Computed values

DFT-r2SCAN predicts that stibiocolumbite (SbNbO4) (-0.5% biaxial strain in the (001) plane) has a softest optical mode frequency at q = 0 (negative if unstable) of 47.73 cm^-1, a relative permittivity εr (electronic contribution, averaged over directions) of 5.684 and a long-wavelength index of refraction (isotropic average) of 2.384. As measured, unstrained SbNbO4 (stibiocolumbite, Pna21) has a refractive index of 2.4588 (at 589 nm, greatest principal value, natural mineral, may contain Ta).

DFT-PBEsol gives Hf4Co7Ge6 (Im-3m) (+3% shear strain between [110] and [001]) a density of states N(E) averaged over approximately EF ± 0.4 eV of 0.446 states/eV per atom, an elastic strain energy of 5.054 meV atom⁻¹ and a tangential stress of 3.949 GPa.

DFT-PBE predicts that BiAsO4 (I41/a) has a ΔEf of -1.1 eV/atom. Experiment gives BiAsO4 (phase not stated) a formation enthalpy of -795.21 kJ/mol (298.15 K).

DFT-PBEsol predicts that HfSiO4 (Cmmm) (-1.2% biaxial strain in the (100) plane) has a calculated lowest direct band-gap energy E_dir of 1.574 eV.

DFT-PBE predicts that Ge2Bi2Te5 (Cm) (+2% biaxial strain in the (010) plane) has a longest Bi–neighbour distance in the first coordination sphere of 3.524 angstrom and a lattice strain Δd/d0 of the (010) planes of -0.230 %.

optB88-vdW predicts that rock-salt ZrN (Fm-3m) has a cell volume per atom of 12 Å³/atom. As measured, ZrN (Fm-3m) has a volume of 11.99 Å³/atom (diffraction).

EAM (force field) predicts that AgAl3 (C2/m) (started as C2/m) has an energy per atom referenced to the P-1 structure of 0.00 meV atom⁻¹.

PBEsol+D3 gives SnGe2SiO8 (C2/m) (+1% biaxial strain in the (001) plane) a me* of 0.24 m_0.

DFT (LDA) gives TlGaS2 (I4/mcm) a directional harmonic mean hole mass ⟨1/mh*⟩⁻¹ of 0.738 m_0.

PET-OMAD-S (machine-learned potential) gives MoTi (Pm-3m) (on the lattice of NbTi) a bulk elastic modulus of 118 GPa.

HSE06@PBE gives cubic double perovskite Sr2AlSbO6 (+2.25% uniaxial strain along [110]) a calculated lowest direct band-gap energy E_dir of 3.456 eV.

DFT-PBE gives lonsdaleite (C) (P63/mmc) (+1.6% biaxial strain in the (0001) plane) a lattice strain Δd/d0 of the (0001) planes of -0.030 %.

DFT (LDA) predicts that KBiZr2O6 (P4/mmm) has a calculated electronic band gap of 1.9 eV.

DFT-r2SCAN gives V6Ag3O13 (C2/m) a largest atomic spin magnetic moment of 1.520 μ_B.

r2SCAN+rVV10 predicts that PbCdTe2 (Cm) (remark: doubtful: it includes the strain energy of another functional's geometry) has a ΔEf of -0.4 eV/atom.

AM05 predicts that TiTaO4 (P-421m) (-1.5% biaxial strain in the (001) plane) has a net magnetization of 0.2 Bohr magnetons per atom.

DFT-PBEsol predicts that ZrTaNb4N6 (P3m1) (+0.75% biaxial strain in the (0001) plane) has an a-axis length of 3.003 angstrom, a cell length c of 16.49 angstrom, a theoretical density of 9.384 g cm⁻³, a ⟨dNN⟩ of 2.198 angstrom, a d_min(Nb–first shell) of 2.173 angstrom and a longest Nb–neighbour distance in the first coordination sphere of 2.226 angstrom.

DFT-PBE gives ZrMoN2 (R-3m) (remark: doubtful: it includes the strain energy of another functional's geometry) a ΔEf of -1.0 eV/atom.

PBEsol+D3(BJ) gives antifluorite Li2Te (Fm-3m) (+2.25% uniaxial strain along [001]) (remark: without LO-TO splitting) a highest-frequency Γ mode without LO–TO splitting of 354 cm^-1.

DFT-r2SCAN gives Fe3Co2Cu7 (P-4m2) a net magnetization of 1.0 Bohr magnetons per atom.

EAM (force field) gives ordered W0.75Mo0.25 (R-3m) (+2% biaxial strain in the (0001) plane) an elastic strain energy of 20.62 meV atom⁻¹ and a mean biaxial stress (tension positive) of 10.23 GPa.

PET-OMAD-S (machine-learned potential) gives Ti2Pt2SiGe (P-4m2) (-2.4% uniaxial strain along [100]) a cell volume per atom of 17 Å³/atom.

r2SCAN+rVV10 predicts that Pb2HfZrO6 (I4mm) (+2% biaxial strain in the (110) plane) has a calculated electronic band gap of 2.5 eV.

DFT-PBE gives W2GeSiO8 (Imm2) a ΔEf of -1.8 eV/atom.

DFT (LDA) gives ordered ZrS1.5Se0.5 (P3m1) a single-crystal elastic constant C33 of 55.04 GPa and a single-crystal elastic constant C44 of 15.92 GPa.

DFT (LDA) gives Co2CCl2 (P-3m1) a density of states N(E) averaged over approximately EF ± 0.2 eV of 0.764 states/eV per atom, a spin polarisation in the vicinity of the Fermi level of -47.78 % and a largest atomic spin magnetic moment of 0.582 μ_B.

DFT-PBE gives ordered Sc0.5In0.5N (C2/m) a calculated lowest direct band-gap energy E_dir of 1.413 eV.

DFT-r2SCAN gives CeAu4Si2 (Cmmm) (+3% biaxial strain in the (100) plane) (remark: doubtful) a density of states N(E) averaged over approximately EF ± 0.2 eV of 0.370 states/eV per atom and a spin polarisation in the vicinity of the Fermi level of 16.06 %.

DFT-HSE06 gives Al4SbAs3 (P-43m) a calculated electronic band gap of 1.4 eV.

DFT-PBEsol gives rock-salt SnSe a theoretical density of 6.272 g cm⁻³, a ⟨dNN⟩ of 2.969 angstrom, an a-axis length of 5.938 angstrom and a mean distance d_avg of the 6 nearest atoms from the Se site of 2.969 angstrom. In experiments on it, a = 6.02 Å (cF8). In experiments on SnSe (orthorhombic distorted rock salt, Pnma), the density is 6.18 g/cm³ (300 K).

DFT-PBEsol predicts that Sr2MnMoO6 (Fm-3m) (at 2 GPa) has a density of states N(E) averaged over approximately EF ± 0.2 eV of 0.261 states/eV per atom, a spin polarisation in the vicinity of the Fermi level of -56.03 % and a largest atomic spin magnetic moment of 1.681 μ_B. As measured, Sr2MnMoO6 (P21/c) at ambient pressure has an ordered moment of 4.17 μB (for Mn, 1.8 K, neutron powder diffraction).

DFT-HSE06 predicts that HfTiZr2O8 (P-42m) (+3% uniaxial strain along [001]) has a calculated lowest direct band-gap energy E_dir of 5.119 eV.